DFT results

ZrRuCoP2 (I-4m2) by PBEsol → elastic stiffness constant C33 370.3 GPa, elastic stiffness constant C44 76.92 GPa, direction-averaged ω_p 4.658 eV, intraband plasma energy for polarisation parallel to the basal plane 4.008 eV, unscreened plasma frequency along c 5.742 eV, orientation-averaged ρλ product 12.29 10⁻¹⁶ Ω m²
Mg2PtZn (P4/mmm) by HSE06 → frequency of the lowest Γ-point optical mode (negative values denote imaginary frequencies) 76.43 cm⁻¹
inverse perovskite Ca3SnO by r2SCAN0 → V/N 22.3 Å3/atom; vs observed: volume = 22.59 Å³/atom (diffraction)
MgCd2Se2Te (Imm2) by N12 → V/N 29.6 Å3/atom
ZnAsS3 (C2/m), +0.5% biaxial strain parallel to (001) by rVV10 → V/N 21.7 Å3/atom
L10 VPt, +4.5% biaxial strain parallel to (100) by MEAM (force field) (remark: without LO-TO splitting) → highest optical phonon frequency at Γ 431 cm⁻¹
GaIn2B2As5 (Cm) by N12 (remark: doubtful: the gap is so narrow that the bands may be inverted) → CBM effective mass 0.24 m_0
Nb (Im-3m), +1.5% uniaxial strain along [001], other dimensions held by PET-MAD-S 1.6 (machine-learned potential) → ΔE vs. the undeformed cell 1.668 meV per atom, uniaxial tensile stress (negative in compression) 2.022 GPa
Sn2SiC (P3m1), +2% uniaxial strain along [0001], other dimensions held by PBEsol → D(E) averaged from about 0.2 eV below to about 0.2 eV above E_F 0.212 states/eV per atom, ΔE vs. the undeformed cell 4.779 meV per atom, uniaxial tensile stress (negative in compression) 3.448 GPa
RbReCl6 (R-3), on the lattice of CsReCl6 by MS-B86bl → D(E) averaged from about 0.2 eV below to about 0.2 eV above E_F 0.642 states/eV per atom, degree of spin polarisation around E_F 100 %, maximum site-projected spin moment 1.634 Bohr magnetons
In2AlGaSe6 (P1), at 6 GPa by PBEsol → V/N 23.1 Å3/atom
hexagonal LiO (P63/mmc), -0.8% biaxial strain in the (0001) plane by PBEsol → frequency of the lowest Γ-point optical mode (negative values denote imaginary frequencies) 135.2 cm⁻¹, κ_L (⊥ c, 300 K) 7.659 W m-1 K-1